## Ba-Zn-Bi compound Ba$_2$Zn$_3$Bi$_4$ [P4mm, #99]
r2SCAN+rVV10 results
solar absorptance of a flat surface: 47 %
localized surface plasmon resonance quality factor −ε$_1$/ε$_2$ at 1064 nm: 0.00
optical reflectivity at a wavelength of 1064 nm: 54 %
visible light transmittance of a film 10 nm thick: 22 %
reflectance contrast between polarisations at 1064 nm: 17 points

## Zr$_3$I$_2$Br$_4$ [Cm, #8], temperature: 300, doping: 20
scattering in proportion to the density of states in r2SCAN with spin-orbit coupling results
thermopower at room temperature for electron doping of 10²⁰ cm⁻³ in the DOS scattering model: -113 uV/K
S (p = 10²⁰ cm⁻³, T = 300 K, τ⁻¹ ∝ DOS): 113 uV/K

## sodium strontium cobalt hydride (NaSrCoH$_4$) [I-4m2, #119]
r²SCAN results
magnetic moment: 0.00 μB per atom

## barium hafnium nitride (BaHfN$_2$) [P4/nmm, #129]
r2SCAN with independent particles and HSE06's gap results
electronic contribution to the relative permittivity at the independent-particle level: 6.19
polarization-dependent absorption edge shift: 0.49 eV
theoretical maximum solar cell efficiency for a film 500 nm thick: 15.3 %
α at λ = 589 nm: 0.00 per μm

## barium strontium oxide (BaSrO$_2$) [Pmmn, #59], temperature: 300, carriers: holes, doping: 19
r2SCAN's bands with HSE06's correction to the gap (with spin-orbit coupling) results
calculated electronic band gap E$_g$ with SOC included: 3.61 eV

## zirconium beryllium carbide (ZrBeC) [P-6m2, #187]
r²SCAN results
formation enthalpy: -0.67 eV atom⁻¹

## potassium gold carbide (K$_7$AuC$_{58}$) [P2/m, #10], wavelength: 633, thickness: 10
r²SCAN results
reflectance contrast between polarisations at 633 nm: 49 points
color coordinate difference a* − b*: 26

## lithium osmium silicide (LiOs$_2$Si) [Fm-3m, #225]
r²SCAN results
atomic volume: 12.1 Å3/atom

## GaAl2 [I4/mmm]
r²SCAN results
solar absorptance of a flat surface: 9 %
localized surface plasmon resonance quality factor −ε$_1$/ε$_2$ at 633 nm: 2.02
optical reflectivity at a wavelength of 633 nm: 90 %
visible light transmittance of a film 10 nm thick: 6 %
reflectance contrast between polarisations at 633 nm: 6 points
principal plasma energy ratio ħω_p,mid/ħω_p,max: 1

## Cs2AgLaCl6 [Fm-3m]
r2SCAN+rVV10 results
atomic volume: 32.2 Å3/atom

## Cu3VO4 [I-42m], temperature: 900, doping: 19
a relaxation time of 10 fs in r2SCAN results
n-type PF_max (900 K, τ = 10 fs): 15.6 μW/(cm K²)
power factor S²σ at optimal hole doping at 900 K for a relaxation time of 10 fs: 29.9 μW/(cm K²)

## Ti-Mo-Zn compound Ti$_3$Mo$_2$Zn [P-3m1, #164]
phonons alone in PBEsol, at 300 K results
electron mean free path at room temperature: 2.9 nm

## La-Zn compound LaZn$_2$ [Imma, #74]
r²SCAN results
atomic volume: 22.1 Å3/atom
experimental value: volume 23.00 Å³/atom (diffraction)

## CsRb$_2$I$_6$Br [Cm, #8]
r²SCAN results
electronic contribution to the dielectric constant: 4.08

## CrB-type ThPt
GGA-PBEsol results
density: 14.85 g/cm³
N(E$_F$): 0.66 per eV per atom

## sodium calcium copper antimonide (NaCa$_2$Cu$_3$Sb$_3$) [P6$_3$22, #182]
r²SCAN results
atomic volume: 23.6 Å3/atom

## Cu2ZnCl4 [I-42m]
r2SCAN+rVV10 results
ε(0): 5.9

## Ba$_2$LuSbS$_2$ [I4/mmm, #139]
r2SCAN+rVV10 results
formation enthalpy: -1.94 eV atom⁻¹

## thallium strontium chloride (Tl$_2$SrCl$_4$) [Amm2, #38]
r2SCAN+rVV10 results
atomic volume: 29.6 Å3/atom

## thallium aluminum fluoride (TlAlF$_4$) [I4/mcm, #140]
r²SCAN results
electronic contribution to the dielectric constant: 2.74
wavenumber of the lowest optical phonon at the Γ point: -55 cm-1
highest Γ-point phonon frequency including LO–TO splitting: 758 cm-1

## CaIr2SiB [I4mm]
a learned potential, on a structure that the potential relaxed and DFT didn't results
MLIP-relaxed volume (no DFT relaxation): 14.68 Å3/atom
formation energy from a machine-learning potential on its own relaxed structure without DFT relaxation: -0.679 eV atom⁻¹
machine-learned force field energy above the hull of competing phases (MLFF-optimised geometry, not optimised by DFT): 89 meV per atom

## CsNa$_2$AsS$_4$ [I-42m, #121]
r2SCAN+rVV10 results
density: 2.86 g/cm³
signed distance to the hull of all other phases (positive above): 20 meV per atom
cohesive energy: 3.27 eV atom⁻¹

## La2C2I [C2/c]
r2SCAN+rVV10 results
calculated E$_{gap}$: 0.00 eV

## potassium sulfide (K$_2$S$_3$) [Cmc2$_1$, #36]
an independent-particle absorption spectrum (r2SCAN+rVV10, shifted to HSE06's gap) results
optical birefringence at 589 nm: 0.490
real part of the complex refractive index at 589 nm: 2.12
calculated optical absorption edge minus bandgap: 0.16 eV

## Rb$_2$SnBr$_2$Cl$_2$ [I4/mmm, #139]
r²SCAN results
electronic contribution to the dielectric constant: 3.84

## Li-Hg-In compound Li$_2$Hg$_2$In [I4mm, #107], wavelength: 250, thickness: 10
GGA-PBE results
plasma energy (minimum over polarisation directions): 6.44 eV
optical reflectivity at a wavelength of 250 nm: 68 %
localized surface plasmon resonance quality factor −ε$_1$/ε$_2$ at 250 nm: 1.93
CIELAB L*: 87
a* (CIE 1976 L*a*b*): 1
b*: -4

## antiperovskite Na$_3$OCl
HSE06+D3 results
calculated smallest direct band-gap energy E$_g$,dir: 3.79 eV
density: 2.38 g/cm³
signed distance to the hull of all other phases (positive above): 19 meV per atom

## Ba$_3$PCl$_3$ [Pm-3m, #221]
r²SCAN results
density: 3.48 g/cm³
signed distance to the hull of all other phases (positive above): 42 meV per atom
cohesive energy: 4.26 eV atom⁻¹

## Li-Zn-In compound LiZnIn [P-6m2, #187]
GGA-PBEsol results
density: 5.60 g/cm³
N(E$_F$): 0.25 per eV per atom

## CaB$_2$O$_3$F$_2$ [P31m, #157]
HSE results
calculated smallest direct band-gap energy E$_g$,dir: 9.00 eV

## Th2AsON [P3m1]
r²SCAN results
electron effective mass m*: 0.91 m_e

## calcium indium phosphide (CaIn$_2$P$_2$) [R-3m, #166]
r²SCAN results
electron DOS mass: 0.583 m_e
minimum directional electron effective mass: 0.202 m_e
electron effective mass in the heaviest direction: 0.344 m_e
vertical energy gap from the conduction band edge to the next band up: 0.50 eV
hole density-of-states effective mass: 0.383 m_e
m$_h$* along the lightest direction: 0.088 m_e